How well do first-principles methods describe LiBa4Mo2N7 (P2/c)?

Volume. Calculations give 18.38 Å³/atom with r²SCAN. In the lab it is 18.27 Å³/atom (diffraction).